With HSE06, we obtain for Nb3W (space group Fm-3m) a volume of 17.2 Å³ per atom. Calculations on LaMg6Al2 (space group P4/mmm) with vdW-DF-cx yield a density of electronic states g(E) within roughly 0.2 eV on either side of the Fermi level of 0.439 states/eV per atom. Calculations on ScAlN2 (space group R3m) (biaxial ε∥ = +2%, (0001) plane) with PBEsol yield a volume of 12.7 Å³ per atom. When PtAs2 (Pa-3) is measured, the formation enthalpy is -176 kJ/mol, or -0.607 eV per atom (give or take 0.051, at 298 K, from decomposition pressures by torsion effusion). With LAK, we obtain for PtAs2 (space group C2/c) a formation energy per atom of -0.49 eV atom⁻¹. With r2SCAN, we obtain for Ag2B2TeS2Se (space group C2) (+1.2% biaxial strain in the (001) plane) a longest S–neighbour distance in the first coordination sphere of 1.938 Å and an εzz (z normal to the (001) plane) of -1.085 %. Calculations on KCa2InCl6 (space group R3) with DD-r²SCANH yield a calculated band gap of 6.13 eV. Calculations on MgY3GaSi (space group I4/mmm) with MS-B86bl yield a volume of 24.0 Å³ per atom. Calculations on Na4Be4AsP3 (space group Imm2) with HSE12 yield a volume of 17.5 Å³ per atom. With r²SCAN+D3(BJ)-ATM, we obtain for Sr2TiSnO6 (space group C2/m) a static relative permittivity of 27.9. With HISS, we obtain for Na2HgSiS4 (space group I-42m) a volume of 24.0 Å³ per atom. With HSE06, we obtain for Cd5STe4 (space group R3m) (+0.8% uniaxial strain along [1-100]) a ⟨ε⊥⟩ of -0.260 %. Calculations on Ti3Si (space group I4/mmm) (using the Ti3Ge cell parameters) with PBEsol yield a ρ0λ within the basal plane of 11.60 10⁻¹⁶ Ω m² and a ρ0λ along c of 15.37 10⁻¹⁶ Ω m².